DFT results

r2SCAN+rVV10 gives tetragonal HgCs₂O₂ [I4/mmm] a bulk elastic modulus of 28 GPa. r2SCAN predicts that monoclinic LaO₂H₂F [P2₁/m] has a bulk elastic modulus of 60 GPa. r2SCAN+rVV10 predicts that monoclinic ScY₄N₅ [C2/m] has a bulk elastic modulus of 177 GPa. r2SCAN+U+rVV10 predicts that triclinic Mn₃H₁₃P₇O₁₇ [P1] has a bulk elastic modulus of 13 GPa. r2SCAN predicts that rhombohedral Mo₆ThSe₈ [R3̄] has a bulk elastic modulus of 90 GPa. r2SCAN gives cubic PbPd₃ [Pm3̄m] a bulk elastic modulus of 146 GPa. r2SCAN gives Z-phase TaCrN a bulk elastic modulus of 270 GPa. r2SCAN predicts that hexagonal CuNi₇Ge₂Si₂ [P6̄2m] has a bulk elastic modulus of 173 GPa. r2SCAN+rVV10 predicts that rhombohedral BiSbS₃ [R3m] has a bulk elastic modulus of 36 GPa. r2SCAN gives triclinic Bi₁₆AgLu₁₅O₄₈ [P1] a bulk elastic modulus of 57 GPa. r2SCAN predicts that rhombohedral Ti₂₁GaO₁₁ [R3m] has a bulk elastic modulus of 194 GPa. r2SCAN+U predicts that triclinic Cu₆Ge₅O₁₈C [P1̄] has a bulk elastic modulus of 74 GPa. r2SCAN gives orthorhombic Mn₈Si₃Sb₃ [Fmm2] a bulk elastic modulus of 52 GPa. r2SCAN predicts that hexagonal AlScZn₂O₅ [P6₃/mmc] has a bulk elastic modulus of 181 GPa. r2SCAN predicts that rhombohedral Ni₃W₂Si [R3̄m] has a bulk elastic modulus of 291 GPa. r2SCAN predicts that orthorhombic GeO₂ [Pbcn] has a bulk elastic modulus of 250 GPa. Measurements on GeO2 (amorphous) find a bulk modulus of 23 GPa. r2SCAN gives tetragonal Ba₃Li₂H₄OCl₂ [I4/mmm] a bulk elastic modulus of 40 GPa. r2SCAN predicts that monoclinic RuCoSi₂ [P2₁] has a bulk elastic modulus of 221 GPa. r2SCAN gives tetragonal Ga₁₀ZnPdTi₄ [P4/mmm] a bulk elastic modulus of 119 GPa. r2SCAN predicts that orthorhombic CuB₂O₄ [Pccn] has a bulk elastic modulus of 151 GPa. r2SCAN gives orthorhombic CaGe₂O₅ [Pbcn] a bulk elastic modulus of 120 GPa. r2SCAN+rVV10 gives Li2Ca2Sn2Te5 [P-3m1] a bulk elastic modulus of 40 GPa. r2SCAN+rVV10 gives orthorhombic Ga₃CsTe₄ [Cmmm] a bulk elastic modulus of 22 GPa. r2SCAN predicts that orthorhombic Zr₂Gd₂O₇ [Amm2] has a bulk elastic modulus of 179 GPa. Experimentally, Zr2Gd2O7 (Fd-3m) has a bulk modulus of 156 GPa (powder).